Benchmark for double perovskite Ba2MnReO6

Net moment: calculated: r2SCAN 0.4 μB/atom; PBE+U 0.4 μB/atom; PBE 0.399 μB/atom; r2SCAN+U 0.4 μB/atom | expt.: 0.391 μB (saturation moment per atom)
Curie temperature: calculated: r2SCAN 240 K | expt.: 110 K; 105 K (B-site ordered perovskite)
Lattice constant a: calculated: PBE+U 8.259 Å | expt.: 8.181 Å; 8.187 Å (rock-salt-ordered double perovskite); 8.166 Å (ordered perovskite, neutron powder diffraction)